compound & space group & case & theory & remark & result & measured \\
\hline
WN (tungsten mononitride) & #194 & -1.5% (0001) biaxial strain & DFT-PBEsol & - & cell parameter a 2.793 Å; lattice parameter c 11.62 Å; density 16.75 g/cm3; mean NN distance 2.152 Å; minimum first-shell distance around W 2.134 Å; maximum distance from W to its first-shell neighbors 2.206 Å & unstrained WN (hexagonal, P-6m2): density = 15940 kg/m³ \\
Cu$_3$Rh & #166 & - & DFT-PBE & - & ΔH$_f$ 0.03 eV per atom & - \\
Al$_4$C$_4$Ti & #164 & +2% uniaxial deformation along [1$\bar{1}$00] & DFT-PBE & - & DOS within ~0.4 eV of E$_F$ 0.147 states/eV per atom; E$_{strain}$ 3.636 meV/atom; uniaxial stress (tension positive) 5.400 GPa & - \\
rutile hafnium(IV) oxide & - & - & DFT-r2SCAN & - & cell volume per atom 12.6 Å3/atom & HfO2 (P21/c): volume = 11.53 Å³/atom (diffraction) \\
CCd$_2$Na$_4$S$_2$ & #123 & - & DFT-r2SCAN & without LO-TO splitting & highest phonon wavenumber at q = 0 (without LO–TO splitting) 331 cm⁻¹ & - \\
AlAsBN & #156 & - & DFT-PBEsol & - & ΔH$_f$ -0.61 eV per atom & - \\
beta-trigermanium tetranitride & - & - & DFT-PBEsol & - & m$_e$* 0.25 m₀ & - \\
C$_5$Si$_3$W$_2$ & #119 & -3% (001) biaxial strain & DFT-PBEsol & doubtful: the average over energy may be far from the value at the Fermi level itself, and can even change the other way & DOS within ~0.2 eV of E$_F$ 0.396 states/eV per atom & - \\
HfZr2VN4 & P4mm & +1% biaxial strain in the (001) plane & DFT-PBE & - & DOS within ~0.2 eV of E$_F$ 0.490 states/eV per atom; spin polarisation of the electronic states near the Fermi level 33.80 %; max. atomic spin moment m$_s$ 1.637 μB; E$_{strain}$ 3.677 meV/atom; half-trace of the in-plane stress tensor (compression negative) 5.301 GPa & - \\
CsNbO$_3$ (cesium metaniobate) & #160 & - & GW (G0W0 from PBEsol) & - & calculated band-gap energy 5.00 eV & - \\
rock-salt CsF & Fm-3m & - & GW (G0W0 from PBE) & - & calculated E$_g$ (direct) 8.587 eV & - \\
zinc-blende GeSi & - & - & DFT-r2SCAN & without LO-TO splitting & highest phonon wavenumber at q = 0 (without LO–TO splitting) 416 cm⁻¹ & Si0.5Ge0.5 (diamond-type random alloy, Fd-3m): highest zone-centre phonon = 490 cm⁻¹ (film, 300 K, Raman scattering) \\
AuCeSb$_2$ & #129 & - & DFT-PBE & - & calculated band-gap energy 0.00 eV & band gap = 0 eV (a metal, no gap) \\
GeSi$_4$ & #166 & - & DFT-PBE & - & cell volume per atom 21.0 Å3/atom & - \\
α-cristobalite germanium(IV) oxide & #92 & -0.8% (110) biaxial strain & DFT-PBEsol & - & strain perpendicular to the (110) plane 0.464 % & - \\
Al2SeS & - & sheet & DFT (LDA) & - & ionization potential 6.10 eV & - \\
Ge$_3$IrLa & #107 & +1% (001) biaxial strain & DFT-r2SCAN & - & cell parameter a 4.493 Å; lattice parameter c 10.01 Å; density 9.026 g/cm3; mean NN distance 2.605 Å; minimum first-shell distance around La 3.271 Å; maximum distance from La to its first-shell neighbors 3.558 Å & unstrained Ge3IrLa (I4mm): a = 4.434 Å (single crystal, 300 K, single-crystal X-ray diffraction) \\
AlTaO$_4$ (aluminum orthotantalate) & #60 & -2% (100) biaxial strain & DFT-PBE & - & E$_{strain}$ 10.73 meV/atom; half-trace of the in-plane stress tensor (compression negative) -8.214 GPa & - \\
cubic perovskite barium metatitanate & - & +2% (111) biaxial strain & GW (G0W0 from PBEsol) & - & calculated band-gap energy 2.89 eV & unstrained BaTiO3 (Pm-3m): band gap = 3.41 eV (thermal gap from high-temperature equilibrium conductivity (above 600 C), conductivity minimum vs PO2) \\
AlB5N6 & Amm2 & at 4.5 GPa & rev-vdW-DF2 & - & cell parameter a 6.068 Å; b 2.580 Å; lattice parameter c 13.71 Å; density 2.554 g/cm3; mean NN distance 1.470 Å; minimum first-shell distance around N 1.372 Å & - \\
In2Si2O7 & C2/m & on the lattice of Sc2Si2O7 & DFT-PBE & - & mean NN distance 1.714 Å; mean distance between the indium site and the 6 closest atoms 2.161 Å & - \\
AgCoW$_4$ & #166 & - & EAM (force field) & doubtful: it relaxed to a cell whose proportions differ from the given one's by over 8%; without LO-TO splitting & highest phonon wavenumber at q = 0 (without LO–TO splitting) 353 cm⁻¹ & - \\
Al$_2$O$_5$Si & #58 & uniaxial [001] strain of +4.5%, laterally clamped & rigid-ion Morse (force field) & - & E$_{strain}$ 21.85 meV/atom; uniaxial stress (tension positive) 14.20 GPa & - \\
LaSc2BiO6 & R32 & - & DFT-PBE & - & reciprocal of the direction-averaged inverse hole effective mass 3.734 m₀ & - \\
SnGeSi2O8 & C2 & +3% biaxial strain in the (001) plane, other dimensions held & DFT-PBEsol & doubtful: it includes the strain energy of another functional's geometry & E$_{strain}$ 6.917 meV/atom & - \\
Lu5Ni2Cd4 & Pbam & - & DFT-PBE & - & cell volume per atom 21.9 Å3/atom & - \\
thortveitite-type magnesium diarsenate & - & (001) in-plane biaxial strain of +2%, no out-of-plane cell relaxation & DFT-PBEsol & - & calculated E$_g$ (direct) 2.602 eV & - \\
Al$_2$B$_2$O$_7$Sr & #155 & - & DFT-PBEsol & doubtful & reciprocal of the direction-averaged inverse hole effective mass 4.637 m₀ & - \\
O$_4$Zn$_3$ & #227 & constrained to the Co$_3$O$_4$ lattice & DFT-PBEsol & - & DOS within ~0.4 eV of E$_F$ 0.735 states/eV per atom & - \\
ClNRb$_4$ & #12 & (001) in-plane biaxial strain of -3.6%, no out-of-plane cell relaxation & DFT (LDA) & - & E$_{strain}$ 4.586 meV/atom; half-trace of the in-plane stress tensor (compression negative) -0.559 GPa & - \\
Nb2TiVO8 & Pmmm & +1.5% biaxial strain in the (001) plane & MACE-MPA-0 (machine-learned potential) & - & E$_{strain}$ 6.306 meV/atom; half-trace of the in-plane stress tensor (compression negative) 5.646 GPa & - \\
CsH$_6$KO$_6$Sn & #146 & +2% (0001) biaxial strain & DFT-PBE & - & m$_e$* 0.44 m₀ & - \\